| Formula | Symmetry | System | Method | Remark | Top optical phonon [cm-1] | lab value |
|---|---|---|---|---|---|---|
| Al2NP | R3m | -1.5% biaxial strain in the (0001) plane | r2SCAN | without LO-TO splitting | 663 | - |
| D023 Pd3In | - | +2% biaxial strain in the (100) plane | r2SCAN | without LO-TO splitting | 192 | - |
| titanium indium aluminum carbide (Ti2InAlC) | P4/mmm | - | PBEsol | without LO-TO splitting | 743 | - |
| lanthanum gold cadmium antimonide (LaAuCdSb2) | P3m1 | on the lattice of LaAuZnSb2 | PBEsol | without LO-TO splitting | 173 | - |
| strontium copper oxide (SrCu2O2) | I41/amd | +1.6% uniaxial strain along [110], other dimensions held | PBEsol | without LO-TO splitting | 602 | - |
| Sc3As2 | R-3m | - | r2SCAN | without LO-TO splitting | 342 | - |
| intermetallic Ti2RuZn | P4/mmm | - | PBEsol | without LO-TO splitting | 308 | - |
| AlNbO4 | I41md | - | PBEsol | without LO-TO splitting | 848 | - |
| SrMg2H6 | P4/mmm | at 4 GPa | optB86b-vdW | without LO-TO splitting | 1959 | - |
| β-Sn | - | +0.8% biaxial strain in the (100) plane | HSE06 | without LO-TO splitting | 130 | unstrained Sn (β-Sn, I41/amd): highest zone-centre phonon = 132.5 cm⁻¹ (Γ5 mode, neutron scattering) |
| AgGa3P2Se2 | P-4m2 | - | r2SCAN | without LO-TO splitting | 373 | - |
| rubidium potassium sodium arsenide (RbKNaAs) | P63mc | on the lattice of RbKNaSb | PET-OMAD-S (machine-learned potential) | without LO-TO splitting | 123 | - |
| CaZnAsI | R-3m | - | r2SCAN+D3(BJ) | without LO-TO splitting | 257 | - |
| intermetallic CoSn2 | I4/mcm | -3% uniaxial strain along [110] | HSE06 | without LO-TO splitting | 239 | - |
| Cd3HgBe2Te6 | P3m1 | - | PBEsol | without LO-TO splitting | 471 | - |
| barium magnesium telluride (BaMgTe2) | R3m | - | PBEsol | without LO-TO splitting | 221 | - |
| intermetallic SrLaAgIn | F-43m | - | PET-OMAD-S (machine-learned potential) | without LO-TO splitting | 121 | - |
| CF5NS2 | P-1 | at 4 GPa | HSE06+D3(BJ) | without LO-TO splitting | 2025 | - |
| manganese platinum oxide (MnPtO4) | I41md | - | r2SCAN | without LO-TO splitting | 806 | - |
| Ga2AlBP4 | P-42m | - | HSE06 | without LO-TO splitting | 603 | - |
| beryllium mercury zinc sulfide (BeHgZn2S4) | I-42m | - | r2SCAN+D3(BJ) | without LO-TO splitting | 548 | - |
| La3Y3Bi3Te2Se | Cm | at 3 GPa | PBEsol | without LO-TO splitting | 177 | - |
| BaSb2O6 | P4/mmm | - | MACE-MPA-0 (machine-learned potential) | without LO-TO splitting | 897 | - |
| GeSi3 | I-42d | -1.5% uniaxial strain along [100] | r2SCAN | without LO-TO splitting | 505 | Si0.75Ge0.25 (diamond-type random alloy, Fd-3m): highest zone-centre phonon = 502 cm⁻¹ (film, 300 K, Raman scattering) |
| intermetallic FeCd2Ag | P4/mmm | +3% biaxial strain in the (001) plane | r2SCAN | doubtful: the differences between the cells may be largely numerical noise or rounding; without LO-TO splitting | 192 | - |
| cesium gold arsenide (Cs2AuAs) | Cmcm | at 8 GPa | r2SCAN | without LO-TO splitting | 242 | - |
| zirconium germanide (ZrGe) | Cmcm | -1.5% biaxial strain in the (001) plane | PET-OMAD-S (machine-learned potential) | without LO-TO splitting | 256 | - |
| beryllium cadmium telluride (Be4CdTe5) | I-4m2 | +0.8% uniaxial strain along [001] | PBEsol | without LO-TO splitting | 516 | - |
| HfSi2GeO8 | Cmm2 | at 4.5 GPa | r2SCAN | without LO-TO splitting | 930 | - |
| SnSe | P63mc | on the lattice of GeSe | rVV10 | without LO-TO splitting | 220 | - |
| tantalum niobium germanide (TaNbGe) | Fmmm | - | HSE06 | without LO-TO splitting | 309 | - |
| copper cadmium indium selenide (CuCd2InSe4) | Cm | - | r2SCAN | without LO-TO splitting | 205 | - |